NbRu2Al (space group Fm-3m, cubic), under uniaxial strain of +1.5% in the [111] direction by GGA-PBEsol => volume 14 Å³ per atom [measured: unstrained NbRu2Al (Fm-3m): volume = 14.43 Å³/atom (diffraction)]